Ba2ZnBi2 (Ibam): calculated and measured properties

Volume. Calculations give 37.28 Å³/atom with PET-MAD-S 1.6+D3(BJ) (machine-learned potential), 38.63 Å³/atom with GGA-PBE, 36.56 Å³/atom with PET-OMAD-S (machine-learned potential), 37.22 Å³/atom with r²SCAN+rVV10, 38.47 Å³/atom with PBE+D3, 34.69 Å³/atom with PBEsol+D3(BJ), 38.59 Å³/atom with MACE-MPA-0 (machine-learned potential), 36.36 Å³/atom with GGA-PBEsol, 37.9 Å³/atom with PBE+D3(BJ), 38.13 Å³/atom with PET-MAD-S 1.6 (machine-learned potential), 37.95 Å³/atom with HSE06, 38.93 Å³/atom with SevenNet-l3i5 (machine-learned potential), 37.98 Å³/atom with r²SCAN and 37.24 Å³/atom with r²SCAN+D3(BJ). In the lab it is 36.96 Å³/atom (200 K, diffraction).